Task: estimate the DFT (r2SCAN) result for monoclinic B2SO6 (C2).
Answer: high-frequency relative permittivity 2.48

Task: estimate the DFT (r2SCAN) result for hexagonal titanium aluminum carbide 312 (P6_3/mmc).
Answer: ΔE_f -0.9 eV atom⁻¹

Q: What does r2SCAN+rVV10, averaged at 300 K give for AgBr (Cmcm)?
A: The avg. m_h* is 0.87 m_e.
In the lab, AgBr (Fm-3m) shows a hole mass of 1.71 m_e (single crystal, polaron mass; one of two values from band anisotropy, cyclotron resonance).

Task: estimate the PBEsol, Reuss's bound at 300 K result for tetragonal YCu4Al8 (I4/mmm).
Answer: Reuss lower bound on the bulk modulus at T = 300 K from GGA-PBEsol 103.5 GPa

Q: What does r2SCAN+rVV10 give for cubic Na2TlSbS3 (P2_13)?
A: The magnetization M is 0.0 μB/atom.

Task: estimate the DFT (r2SCAN) result for hexagonal ordered Na0.5Li1.5Ge (P6_3/mmc).
Answer: ΔE_f -0.3 eV atom⁻¹

Q: What does rev-vdW-DF2 give for LuCl3 (C2/m)?
A: The ΔE_f is -2.4 eV atom⁻¹.
As measured, it has a formation enthalpy of -227.9 kcal/mol (298 K).

Task: estimate the DFT (r2SCAN) result for triclinic LiAsP2O7 (P-1).
Answer: calculated direct gap E_g^dir 4.30 eV

Q: What does DFT (r2SCAN) give for tetragonal LaSbO3 (I4mm)?
A: The calculated Kane energy E_P of the lowest direct interband transition is 2.09 eV.

Q: What does DFT (r2SCAN) give for hexagonal PbZrS2 (P6_3/mmc)?
A: The volumetric mass density is 6.00 g/cm³, the ΔE vs. competing phases is 14 meV per atom, the energy of cohesion is 4.94 eV atom⁻¹ and the DOS at the Fermi level is 0.50 per eV per atom.

Task: estimate the DFT (r2SCAN) result for rhombohedral ScInSi2Te6 (R3).
Answer: magnetization M 0.0 μB/atom

Task: estimate the r2SCAN, for the best-conducting or the mean polarisation result for BaCd4As3 (R-3m) (wavelength: 1550, thickness: 10).
Answer: ħω_p of the lowest plasmon (most conductive polarisation or polarisation average) 1.05 eV

Task: estimate the DFT (r2SCAN) result for Ca2Pt2Si (Fdd2).
Answer: width of the spectral range with hyperbolic behavior 0.00 eV, CIE 1976 a,b chroma 5, L* colour parameter 77, CIELAB a* 1, b* color value (+ yellow, − blue) 5 and minimum plasma frequency over polarization directions 1.61 eV

Task: estimate the Boltzmann equation in PET-MAD, on a structure that the potential relaxed and DFT didn't result for NaReN2 (P63/mmc) (temperature: 300).
Answer: isotropic average of the lattice thermal conductivity κ_l at 300 K from MLP-based BTE calculations 73.17 W m-1 K-1, lattice thermal conductivity along the most conductive direction at 300 K from the Boltzmann transport equation with a machine-learned potential 104.22 W m-1 K-1, min. principal κ_L (300 K, BTE, MLIP) 11.05 W m-1 K-1, max-to-min anisotropy ratio of the phonon thermal conductivity at 300 K from BTE calculations with a machine-learned force field 9.43, average lattice thermal conductivity without isotope scattering at 300 K from the Boltzmann transport equation with a machine-learned interatomic potential 75.84 W m-1 K-1 and average phonon broadening relative to mode frequency at 300 K from the BTE with a machine-learning force field 0.6 %

Task: estimate the DFT (r2SCAN) result for Li2Nd2Ti3O10 (P21/c) (remark: 4f levels left out).
Answer: calculated E_g 2.8 eV
Experiment gives Li2Nd2Ti3O10 (I4/mmm) a band gap of 3.65 eV (powder).

Task: estimate the Boltzmann equation in PET-MAD, on a structure that the potential relaxed and DFT didn't result for La2Zn3P4 (P63/mmc) (temperature: 300).
Answer: proportion of lattice thermal conductivity due to interband phonon tunnelling at 300 K (Boltzmann transport, machine-learned interatomic potential) 4 %, 4-phonon scattering normalised by total scattering for heat-transporting modes at 300 K (phonon Boltzmann equation, MLFF) 17 % and phonon mean free path at which the normalized cumulative κ_L reaches 0.5 (BTE with an MLFF, T = 300 K) 22.1 nm

Task: estimate the the Bethe-Salpeter equation (on r2SCAN's bands) result for trigonal InRhCl6 (P312).
Answer: S_1 exciton binding energy (BSE) 1.896 eV, energy difference ΔE between the lowest bright exciton and the lowest singlet state 1476 meV, total oscillator strength of the lowest bright exciton 0.25 per nm³, f_osc (first bright exciton, optimal polarization) 0.4 per nm³ and singlet–triplet energy gap ΔE_ST 411.9 meV

Q: What does DFT (PBEsol) give for cubic LuMg2Ni (Fm-3m)?
A: The volumetric mass density is 6.37 g/cm³ and the DOS at the Fermi level is 0.66 per eV per atom.

Task: estimate the r2SCAN+rVV10 result for cubic Tl3NbSe4 (I-43m).
Answer: volumetric mass density 6.99 g/cm³, ΔE vs. competing phases -44 meV per atom and energy of cohesion 3.76 eV atom⁻¹

Task: estimate the DFT (r2SCAN) result for cubic Li7Si2 (Fm-3m).
Answer: calculated E_g 0.0 eV

Task: estimate the DFT (PBEsol) result for half-Heusler MgNiSb (wavelength: 555, thickness: 10).
Answer: minimum plasma frequency over polarization directions 5.90 eV, second-largest principal plasma energy ħω_p as a fraction of the largest 1, reflectance at 555 nm 22 %, −ε_1/ε_2 at 555 nm 0.00, L* colour parameter 57 and CIELAB a* 12

Q: What does DFT (r2SCAN) give for tetragonal Y5In3 (I4/mcm)?
A: The rms group velocity of electrons at the Fermi energy is 2.94 10⁵ m/s.

Task: estimate the DFT (r2SCAN) result for monoclinic Cd5(BO3)3Cl (Cm).
Answer: V/N 13 Å³/atom
Measurements on Cd5(BO3)3Cl (Cm) find a volume of 12.50 Å³/atom (296 K, diffraction).

Q: What does DFT (r2SCAN) give for hexagonal dipotassium diselenide (P6_3/m)?
A: The ΔE_f is -1.1 eV atom⁻¹.